Simulation summary

| formula | space group | system | experimental value | theory | remark | calculated E_gap [eV] |
|---|---|---|---|---|---|---|
| Au₇Mo | Im3̄m | - | - | DFT (PBE) | - | 0.00 |
| CdLi₂SiS₄ | I4̄ | - | CdLi2SiS4 (Pmn21): band gap 3.76 eV | DFT (PBE) | - | 3.14 |
| ordered Hf₀.₂₅Ti₀.₇₅O₂ | P2 | +3% (001) biaxial strain, out-of-plane dimension fixed | - | DFT (PBE) | - | 2.51 |
| Zr₂SnSrO₆ | P4/mmm | - | - | HSE06@PBE | - | 4.17 |
| ZnSe | - | - | band gap 2.58 eV (sphalerite, at Γ) | r2SCAN meta-GGA | - | 1.95 |
| spinel Cr₂ZnSe₄ | - | [111] axis strained uniaxially by -2.4% | unstrained Cr2ZnSe4 (spinel, Fd-3m): optical gap 1.28 eV (optical measurement) | HSEsol | - | 0.89 |
| Sr₂H₂ClBr | P4mm | - | - | rev-vdW-DF2 | - | 3.94 |
| rock salt CaTe | Fm3̄m | - | optical gap 4.1 eV | DFT (PBEsol) | - | 1.33 |
| ordered Sn₀.₂₅Si₀.₇₅ | P4̄m2 | [110] axis strained uniaxially by +2.25% | - | HSE06@PBE | - | 0.73 |
| cassiterite (SnO₂) | - | [001] axis strained uniaxially by +1% | unstrained SnO2 (rutile, P42/mnm): band gap 3.62 eV (298 K) | HSE06@PBE | - | 2.65 |
| As₂Se₃ | - | freestanding sheet | - | r2SCAN meta-GGA | - | 0.86 |
| Ba2ScTaO6 | Amm2 | - | Ba2ScTaO6 (Fm-3m): band gap 4.66 eV (powder, diffuse reflectance) | SCAN | - | 1.87 |
| ordered NaTa₀.₅Nb₀.₅O₃ | R3 | - | - | r2SCAN meta-GGA | - | 2.96 |
| ordered K₀.₅Li₀.₅Se | P6₃/mmc | - | - | HSE06 hybrid DFT | - | 1.24 |
| ordered W₀.₅Mo₀.₅Se₂ | Pmmn | biaxial ε_∥ = -0.5%, (010) plane | W0.5Mo0.5Se2 (monolayer, P63/mmc): optical gap 1.63 eV (monolayer, 12 K, photoluminescence) | DFT (PBE) | - | 0.82 |
| GeSc₂Se₂Te₂ | I4̄m2 | +1.5% (001) biaxial strain, out-of-plane dimension fixed | - | DFT (PBEsol) | doubtful: the gap is so narrow that the bands may be crossed or inverted | 0.14 |
| ordered InP₀.₆As₀.₄ | I4̄m2 | - | InP0.6As0.4 (alloy, F-43m): band gap 0.93 eV (film, 4 K, photoluminescence) | HSE03 | - | 0.59 |
| PtZrSe₄ | - | freestanding sheet | - | HSE06 hybrid DFT | - | 0.80 |
| Sb₂S₃ | - | freestanding sheet | - | PBE+D4 | - | 0.75 |
| MoSeTe | - | freestanding sheet, +1.2% equibiaxial in-plane strain | - | WC | - | 1.29 |
| BaSe₃ | P4̄2₁m | - | band gap 1.6 eV (powder, optical absorption edge) | HSE06 hybrid DFT | - | 1.79 |
| SnSe₂ | Fd3̄m | - | SnSe2 (P-3m1): band gap 1.0 eV (n-type) | DFT-LDA | - | 0.00 |
| SnNaN | P6₃mc | [0001] axis strained uniaxially by -1% | - | PBE+D3+SOC | - | 1.06 |
| MgCdHg3S5 | Imm2 | - | - | r2SCAN meta-GGA | - | 0.74 |
| ordered Hf₀.₅Zr₀.₅N | P4/mmm | - | - | HSE03 | - | 0.00 |
| Sn₈AuPd | C222 | [010] axis strained uniaxially by +0.8% | - | vdW-DF-C09 | - | 0.00 |
| CuAu-ordered Ga₀.₅Al₀.₅N | - | -3% strain along [001], no Poisson relaxation | - | HSE06 hybrid DFT | - | 4.43 |
| VCrO₃ | R3 | - | - | DFT (PBE) | - | 0.00 |
| ordered Al₀.₅Ga₀.₅P₀.₇₅As₀.₂₅ | Pm | +1.6% strain along [100], no Poisson relaxation | - | r2SCAN+D4 | - | 1.47 |
| MnCrO₄ | Cmmm | [100] axis strained uniaxially by -0.75% | - | DFT (PBE) | - | 0.00 |
| PbNb₂S | Imm2 | - | - | PW91 | - | 0.00 |
| GeSi₂N₄ | P2₁/m | +2.4% strain along [001], no Poisson relaxation | - | PBE0@PBE | - | 5.40 |